Simulation summary

We ran PBE on Nb2WCN2 (P-6m2, No. 187) and found that its DOS within ~0.2 eV of E_F is 0.274 states/eV per atom.
We ran MACE-MPA-0 (machine-learned potential) on shandite Sn2Ni3S2 (+1.2% [0001] uniaxial strain) and found that its strain energy is 0.754 meV atom⁻¹ and its σ (uniaxial, tension positive) is 1.208 GPa.
When titanium diboride (TiB2) (P6/mmm, No. 191) (constrained to the ZrB2 lattice) is calculated with PBEsol, the DOS within ~0.2 eV of E_F is 0.157 states/eV per atom, the average band velocity magnitude at E_F is 4.234 10⁵ m/s, the orientationally averaged unscreened plasma frequency is 3.344 eV, the ab-plane unscreened plasma frequency is 3.378 eV, the orientationally averaged ρλ figure of merit is 24.62 10⁻¹⁶ Ω m² and the ρλ perpendicular to the c-axis is 23.70 10⁻¹⁶ Ω m².
When the Rh-Cu-Al compound RhCuAl2 (P4/mmm, No. 123) is calculated with PBEsol, the lowest optical phonon frequency at Γ (imaginary shown as negative) is 133.2 cm-1, the phonon-induced electrical resistivity parallel to the basal plane at 300 K is 11.34 μΩ-cm, the phonon-limited resistivity along the c axis at 300 K is 8.823 μΩ-cm, the electron-phonon coupling constant λ is 0.420 and the electron mean free path (EMFP) at 300 K is 16.44 nm.
When CsCl-type potassium iodide is calculated with PBEsol, the C44 is 4.12 GPa, the Poisson's ratio (Hill) is 0.288, the aggregate compressional wave velocity V_P is 2.587 km s⁻¹, the polycrystalline shear wave velocity is 1.412 km s⁻¹ and the Debye temperature derived from elastic moduli is 139.6 K. In experiments on KI (Fm-3m), the Poisson's ratio is 0.265 (298.15 K) and the longitudinal speed of sound is 2.57 km/s (298 K). In experiments on KI (NaCl structure, Fm-3m), the transverse speed of sound is 1.371 km/s (polycrystal, derived from elastic constants and density, VRH average) and the Debye temperature is 131 K (298 K, from elastic constants).
We ran PBEsol on the Ta-Cu-Al compound Ta2CuAl (P4/mmm, No. 123) and found that its enthalpy of formation is -0.06 eV per atom.
We ran PBE on Zr2NbCN2 (P3m1, No. 156) and found that its average volume per atom is 11.9 A^3/atom.
When AlB2-type MgB2 (P6/mmm) (-1.5% uniaxial strain along [11-20], other dimensions held) is calculated with PBEsol, the electron-phonon resistivity at 300 K is 5.7 μΩ-cm. In experiments on unstrained MgB2 (P6/mmm), the resistivity is 9.6 μΩ cm (polycrystal, 300 K).
When Cr3Si-type AuV3 is calculated with PET-OMAD-S (machine-learned potential), the Hill shear modulus is 69.85 GPa, the aggregate Young's modulus Y (VRH) is 187.2 GPa, the C11 is 339.5 GPa, the C12 is 123.2 GPa, the C44 is 51.75 GPa and the Poisson's ratio (Hill) is 0.340.
We ran HSE06@PBE on cesium auride (CsAu) (Pm-3m, No. 221) (biaxially strained by +1.6% in the (110) plane) and found that its computed smallest valence-to-conduction band gap at the same k-point is 1.525 eV.
We ran PET-OMAD-S (machine-learned potential) on rock-salt scandium nitride (Fm-3m, No. 225) (under an applied pressure of 6 GPa) and found that its bulk elastic modulus is 221 GPa. In the lab, ScN (Fm-3m) shows a bulk modulus of 221 GPa (powder, synchrotron XRD in a diamond anvil cell to 53.9 GPa).
When body-centered cubic niobium (-3% [110] uniaxial strain) is calculated with PW91, the computed band gap is 0.00 eV. When unstrained Nb (Im-3m) is measured, the band gap is 0 eV (a metal, no gap).